According to PBE+D3(BJ), Ni1 S5 Ta2 [#63] ((010)-plane biaxial strain: -0.5%) has a longest distance from S to its first shell of neighbours of 2.517 Å and a strain normal to the (010) plane of 0.329 %.
At the GGA-PBE level, ordered PdIn0.5Al1.5 [#42] ((100)-plane biaxial strain: +2%) shows a calculated band gap of 0.00 eV.
At the GGA-PBEsol level, Ca3GeS [Imma] (-1.5% uniaxial strain along [010]) shows a volume of 27.3 Å³ per atom.
According to PET-OMat-S+D3(BJ) (machine-learned potential), CdI2-type MgCl2 ((0001)-plane biaxial strain: +1.5%) has an energy relative to the unstrained cell of 2.555 meV/atom and a mean in-plane stress, positive in tension of 1.239 GPa.
At the RPBE level, SrSnO3 [I4/mcm] (on the lattice of SrRuO3) shows a calculated band gap of 2.18 eV. As measured, unstrained SrSnO3 (orthorhombic perovskite, Pnma) has a band gap of 4.27 eV (indirect).
At the GGA-PBEsol level, Ca2 La1 O6 Ru1 [#148] (lattice parameters set to Ba2LaRuO6 values) shows a bulk modulus of 71 GPa.
According to r²SCAN, Nb2AsP [Pc] (-1.5% uniaxial strain along [100], other dimensions held) has a mean distance to the nearest neighbour of 2.542 Å, a shortest distance from As to its first shell of neighbours of 2.550 Å and a longest distance from As to its first shell of neighbours of 2.606 Å.
According to GGA-PBEsol, Mg4OsN4 [P-43m] has a lattice constant a of 4.814 Å, a density of 5.112 g/cm³ and a mean distance to the nearest neighbour of 2.067 Å.
At the SCAN level, ordered NiAs0.5Sb0.5 [#187] (P = 2 GPa) shows a volume of 15.1 Å³ per atom.
According to LDA, a freestanding sheet of Mo1 Se10 Sn2 Ti2 has a density of states within about 0.2 eV of the Fermi level of 0.507 states/eV per atom.
At the GGA-PBE level, ordered AlP0.4As0.6 [#160] ((0001)-plane biaxial strain: +0.5%) shows a lowest optical phonon at the zone centre (negative if imaginary) of 54.90 cm⁻¹, a mean electronic relative permittivity of 8.972 and a long-wavelength refractive index (mean over directions) of 2.995.
At the MACE-MPA-0+D3(BJ) (machine-learned potential) level, ordered In0.5Ga0.5P0.5As0.5 [#25] ((001)-plane biaxial strain: -1.5%) shows an energy relative to the unstrained cell of 2.777 meV/atom and a mean in-plane stress, positive in tension of -1.252 GPa.
According to GLLB-SC, tetragonal BaTiO3 (+0.5% [100] uniaxial strain) has a mean electron mass of 0.82 electron masses. In experiments on BaTiO3 (P4mm), the electron mass is 6.5 m_e (n-type).
At the PET-OMat-S (machine-learned potential) level, Co3 Ir1 [#187] shows a volume of 12.1 Å³ per atom.
According to r²SCAN, GeSi5N8 [Pm] (-3.6% biaxial strain in the (100) plane) has a static permittivity of 8.0.
According to GGA-PBE, Ba2 La1 O6 Ta1 [#148] ((0001)-plane biaxial strain: +3%) has a volume of 17.2 Å³ per atom.
According to GGA-PBEsol, tetragonal MoO2 has a volume of 11.2 Å³ per atom. As measured, it has a volume of 11.02 Å³/atom (diffraction).
At the GGA-PBEsol level, ordered Cd2Sn0.5Si0.5O4 [#82] (-1.5% [001] uniaxial strain) shows a calculated smallest direct gap of 0.959 eV.
At the revPBE level, Ir1 Mn3 N1 [#221] (remark: doubtful) shows a density of states within about 0.2 eV of the Fermi level of 1.266 states/eV per atom.
At the rev-vdW-DF2 level, BN [F-43m] shows a shear modulus (Hill average) of 386.0 GPa, a Young's modulus (Hill average) of 864.1 GPa, an elastic constant C11 of 784.8 GPa, an elastic constant C12 of 175.2 GPa and an elastic constant C44 of 452.0 GPa. Experiment gives it a shear modulus of 405 GPa (cubic, polycrystal, 298 K, binderless sintered, grain size 2-12 um), a Young's modulus of 850 GPa (cubic, ceramic, 298 K), a C11 of 820 GPa (cubic (c-BN)), a C12 of 190 GPa (cubic (c-BN)) and a C44 of 480 GPa (cubic).
According to r²SCAN, Cd3 Se2 Sn1 Te2 [#47] has a density of 6.790 g/cm³, a mean distance to the nearest neighbour of 2.962 Å, a lattice constant a of 4.218 Å, a lattice constant b of 5.993 Å, a lattice constant c of 8.408 Å and a mean distance from the Cd site to its 6 nearest neighbours of 2.976 Å.
According to r2SCAN+rVV10, Ba2LaAg3O7 [Pmmm] has a calculated band gap of 0.00 eV.
According to r2SCAN+D3(BJ), ordered NaGaS0.25Se1.75 [#156] has a density of 3.869 g/cm³, a mean distance to the nearest neighbour of 2.666 Å, a lattice constant a of 3.770 Å, a lattice constant c of 33.32 Å and a mean distance from the Na site to its 4 nearest neighbours of 2.892 Å.
At the vdW-DF-cx level, PdPtCu6 [Fm-3m] shows an energy of formation of -0.11 eV per atom.